Computed values

tetragonal Ca-In-Ir-Sn compound CaIn2Ir4Sn4 (#121) | SevenNet-l3i5 (machine-learned potential) | shear modulus (VRH average) 29.89 GPa | Young's modulus (Voigt–Reuss–Hill average) 81.64 GPa | c11 146.0 GPa | c12 58.49 GPa | c13 85.32 GPa | c33 177.1 GPa
monoclinic Tl4CdHgSe4 (thallium cadmium mercury selenide) (#10) | r2SCAN | shear modulus (VRH average) 4.89 GPa | Young's modulus (Voigt–Reuss–Hill average) 13.28 GPa | mixing enthalpy with respect to Pbam Tl2HgSe2 and Pbam Tl2CdSe2 0.112 meV/atom | ν_H 0.359 | v_L (polycrystal) 1.696 km/s | v_t (polycrystal) 0.796 km/s
Li6P2Te3Se5 (P1) | PBEsol | shear modulus (VRH average) 6.91 GPa | Young's modulus (Voigt–Reuss–Hill average) 18.76 GPa | largest normal-mode wavenumber at the simulation cell's Brillouin-zone center 428.1 cm-1 | mixing enthalpy with respect to Pmn21 Li3PSe4 and Pmn21 Li3PTe4 1.421 meV/atom | ν_H 0.358 | v_L (polycrystal) 2.898 km/s
MgSc5Cu3Ni3 (Imm2) | PET-OMat-S (machine-learned potential) | shear modulus (VRH average) 39.12 GPa | Young's modulus (Voigt–Reuss–Hill average) 103.0 GPa | largest normal-mode wavenumber at the simulation cell's Brillouin-zone center 264.7 cm-1 | mixing enthalpy with respect to Immm MgSc5Cu6 and Immm MgSc5Ni6 -5.874 meV/atom | ν_H 0.317 | v_L (polycrystal) 5.270 km/s
monoclinic Na2 S4 Sb1 Sc1 (#10) | SG4 | shear modulus (VRH average) 31.92 GPa | Young's modulus (Voigt–Reuss–Hill average) 79.16 GPa | largest normal-mode wavenumber at the simulation cell's Brillouin-zone center 300.3 cm-1 | ν_H 0.240 | v_L (polycrystal) 5.258 km/s | v_t (polycrystal) 3.075 km/s
monoclinic Mg2 S3 Se2 Te5 Zn8 (#6) | SevenNet-l3i5 (machine-learned potential) | shear modulus (VRH average) 19.11 GPa | Young's modulus (Voigt–Reuss–Hill average) 50.81 GPa | largest normal-mode wavenumber at the simulation cell's Brillouin-zone center 335.8 cm-1 | mixing enthalpy with respect to R3m MgZn4SeTe4 and R3m MgZn4SeS4 19.43 meV/atom | ν_H 0.329 | v_L (polycrystal) 4.018 km/s
tetragonal Ta-Co-Ni-Al compound Ta2CoNi5Al4 (#139) | MACE-MPA-0 (machine-learned potential) | shear modulus (VRH average) 78.87 GPa | Young's modulus (Voigt–Reuss–Hill average) 206.5 GPa | largest normal-mode wavenumber at the simulation cell's Brillouin-zone center 350.5 cm-1 | mixing enthalpy with respect to P4/mmm TaCo3Al2 and P4/mmm TaNi3Al2 4.140 meV/atom | ν_H 0.309 | v_L (polycrystal) 5.641 km/s
monoclinic Cd1 Hg1 Se1 Te1 (#8) | PET-OMAD-S (machine-learned potential) | shear modulus (VRH average) 13.34 GPa | Young's modulus (Voigt–Reuss–Hill average) 36.40 GPa | ν_H 0.364
trigonal KV2Br6 (potassium vanadium bromide) (#162) | SevenNet-0 (machine-learned potential) | shear modulus (VRH average) 5.65 GPa | Young's modulus (Voigt–Reuss–Hill average) 15.11 GPa | c11 29.06 GPa | c12 14.66 GPa | c13 10.41 GPa | c33 16.92 GPa
trigonal Fe-Co-Ni compound FeCo2Ni (#156) | MEAM (force field) | shear modulus (VRH average) 79.20 GPa | Young's modulus (Voigt–Reuss–Hill average) 209.7 GPa | c11 313.3 GPa | c12 149.7 GPa | c13 131.5 GPa | c33 333.1 GPa
rhombohedral AgLaO2 (silver lanthanum oxide) (#166) | HSE06 | shear modulus (VRH average) 26.49 GPa | Young's modulus (Voigt–Reuss–Hill average) 72.89 GPa | c11 154.0 GPa | c12 61.69 GPa | c13 65.33 GPa | c33 191.7 GPa
monoclinic Al2 As1 Ga2 Sb3 (#8) | PET-MAD-S 1.6 (machine-learned potential) | shear modulus (VRH average) 30.85 GPa | Young's modulus (Voigt–Reuss–Hill average) 77.73 GPa | ν_H 0.260 | Vickers hardness H_V from an empirical formula 4.658 GPa | v_L (polycrystal) 4.458 km/s | v_t (polycrystal) 2.539 km/s
trigonal Gd-Y-Pd-In compound GdYPd6In (#156) | MACE-MPA-0 (machine-learned potential) | shear modulus (VRH average) 20.02 GPa | Young's modulus (Voigt–Reuss–Hill average) 56.28 GPa | largest normal-mode wavenumber at the simulation cell's Brillouin-zone center 241.2 cm-1 | mixing enthalpy with respect to P-3m1 Gd2Pd6In and P-3m1 Y2Pd6In 0.876 meV/atom | ν_H 0.405 | v_L (polycrystal) 3.637 km/s
orthorhombic C1 O3 Sr1 (#40) | PBEsol | shear modulus (VRH average) 18.08 GPa | Young's modulus (Voigt–Reuss–Hill average) 47.86 GPa | ν_H 0.324 | v_L (polycrystal) 4.446 km/s | v_t (polycrystal) 2.270 km/s [expt.: C1 O3 Sr1 (Pnma): longitudinal speed of sound 5.3 km/s (isotropic average from Brillouin elastic constants), transverse speed of sound 2.8 km/s (isotropic average from Brillouin elastic constants); C1 O3 Sr1 (strontianite (aragonite type), Pnma): shear modulus 32 GPa (single crystal, 298 K, from single-crystal stiffnesses, Brillouin spectroscopy)]
tetragonal AgAuSn2Sb2 (silver gold tin antimonide) (#115) | HSE06 | shear modulus (VRH average) 3.58 GPa | Young's modulus (Voigt–Reuss–Hill average) 10.54 GPa | mixing enthalpy with respect to F-43m AgSnSb and F-43m AuSnSb -0.667 meV/atom | ν_H 0.472 | v_L (polycrystal) 2.849 km/s | v_t (polycrystal) 0.658 km/s
tetragonal Mg1 N1 O1 Sc1 (#123) | PBEsol | shear modulus (VRH average) 141.9 GPa | Young's modulus (Voigt–Reuss–Hill average) 338.6 GPa | c11 379.4 GPa | c12 70.14 GPa | c13 102.0 GPa | c33 350.3 GPa
rhombohedral Sc-Rh-Pt-Zn compound Sc4RhPt2Zn (#166) | PET-MAD-S 1.6 (machine-learned potential) | shear modulus (VRH average) 46.45 GPa | Young's modulus (Voigt–Reuss–Hill average) 123.8 GPa | c11 196.2 GPa | c12 93.31 GPa | c13 80.01 GPa | c33 207.5 GPa
NiSb2O6 (P42/mnm) | PET-OMat-S (machine-learned potential) | shear modulus (VRH average) 77.45 GPa | Young's modulus (Voigt–Reuss–Hill average) 202.0 GPa | c11 202.9 GPa | c12 161.4 GPa | c13 118.2 GPa | c33 371.2 GPa
tetragonal TiNbGe (titanium niobium germanide) (#129) | PET-OMat-S (machine-learned potential) | shear modulus (VRH average) 69.92 GPa | Young's modulus (Voigt–Reuss–Hill average) 182.0 GPa | c11 212.8 GPa | c12 143.7 GPa | c13 86.68 GPa | c33 316.2 GPa
tetragonal Ge1 Mo1 O4 (#109) | PET-OMat-S (machine-learned potential) | shear modulus (VRH average) 100.2 GPa | Young's modulus (Voigt–Reuss–Hill average) 258.8 GPa | c11 413.1 GPa | c12 17.60 GPa | c13 144.1 GPa | c33 465.0 GPa
tetragonal MgCu2TiS4 (magnesium copper titanium sulfide) (#82) | PET-OMat-S+D3(BJ) (machine-learned potential) | shear modulus (VRH average) 17.17 GPa | Young's modulus (Voigt–Reuss–Hill average) 48.11 GPa | c11 96.18 GPa | c12 71.62 GPa | c13 74.36 GPa | c33 96.50 GPa
rhombohedral KInF3 (potassium indium fluoride) (#148) | vdW-DF | shear modulus (VRH average) 7.23 GPa | Young's modulus (Voigt–Reuss–Hill average) 20.05 GPa | c11 53.19 GPa | c12 31.36 GPa | c13 18.03 GPa | c33 36.18 GPa
rhombohedral Cd6 O1 S5 (#146) | MACE-MPA-0 (machine-learned potential) | shear modulus (VRH average) 15.32 GPa | Young's modulus (Voigt–Reuss–Hill average) 42.24 GPa | largest normal-mode wavenumber at the simulation cell's Brillouin-zone center 353.4 cm-1 | mixing enthalpy with respect to P63mc CdO and P63mc CdS 25.40 meV/atom | ν_H 0.378 | v_L (polycrystal) 4.029 km/s
cubic Sc3AlN4 (scandium aluminum nitride) (#215) | r2SCAN | shear modulus (VRH average) 54.12 GPa | Young's modulus (Voigt–Reuss–Hill average) 145.9 GPa | mixing enthalpy with respect to F-43m AlN and F-43m ScN 78.02 meV/atom | ν_H 0.348 | v_L (polycrystal) 8.296 km/s | v_t (polycrystal) 4.002 km/s
orthorhombic Ba-Mg-Bi compound Ba2MgBi2 (#36) | PET-MAD-S 1.6 (machine-learned potential) | shear modulus (VRH average) 14.21 GPa | Young's modulus (Voigt–Reuss–Hill average) 35.54 GPa | ν_H 0.251 | v_L (polycrystal) 2.703 km/s | v_t (polycrystal) 1.559 km/s | Debye temperature from elastic wave velocities 149.8 K
monoclinic Cd2 Mg2 S2 Se1 Te1 (#6) | MACE-MPA-0 (machine-learned potential) | shear modulus (VRH average) 15.28 GPa | Young's modulus (Voigt–Reuss–Hill average) 41.05 GPa | largest normal-mode wavenumber at the simulation cell's Brillouin-zone center 321.5 cm-1 | mixing enthalpy with respect to Pmc21 MgCdSSe and Pmc21 MgCdSTe 10.12 meV/atom | ν_H 0.343 | v_L (polycrystal) 4.011 km/s
TiCoPtAl (I-4m2) | MACE-MPA-0 (machine-learned potential) | shear modulus (VRH average) 73.31 GPa | Young's modulus (Voigt–Reuss–Hill average) 196.3 GPa | c11 266.8 GPa | c12 150.7 GPa | c13 181.4 GPa | c33 275.8 GPa
monoclinic Ag1 Ga1 Hg2 S3 Se1 (#8) | PBEsol | shear modulus (VRH average) 17.63 GPa | Young's modulus (Voigt–Reuss–Hill average) 48.27 GPa | largest normal-mode wavenumber at the simulation cell's Brillouin-zone center 321.9 cm-1 | mixing enthalpy with respect to I-42m AgHg2GaSe4 and I-42m AgHg2GaS4 2.744 meV/atom | ν_H 0.369 | v_L (polycrystal) 3.608 km/s
rhombohedral HfSnS2 (hafnium tin sulfide) (#166) | PET-MAD-S 1.6 (machine-learned potential) | shear modulus (VRH average) 24.76 GPa | Young's modulus (Voigt–Reuss–Hill average) 64.02 GPa | c11 110.8 GPa | c12 31.46 GPa | c13 10.24 GPa | c33 138.2 GPa
tetragonal Co-Pd compound Co5Pd3 (#139) | PET-OMat-S (machine-learned potential) | shear modulus (VRH average) 81.95 GPa | Young's modulus (Voigt–Reuss–Hill average) 210.2 GPa | c11 306.8 GPa | c12 64.96 GPa | c13 121.1 GPa | c33 226.1 GPa
orthorhombic Cd3 S2 Te3 Zn2 (#44) | PET-OMAD-S (machine-learned potential) | shear modulus (VRH average) 17.40 GPa | Young's modulus (Voigt–Reuss–Hill average) 46.88 GPa | ν_H 0.347 | v_L (polycrystal) 3.677 km/s | v_t (polycrystal) 1.778 km/s | Debye temperature from elastic wave velocities 196.8 K
monoclinic P2 Si1 Zr1 (#6) | PET-OMat-S (machine-learned potential) | shear modulus (VRH average) 70.69 GPa | Young's modulus (Voigt–Reuss–Hill average) 173.8 GPa | ν_H 0.229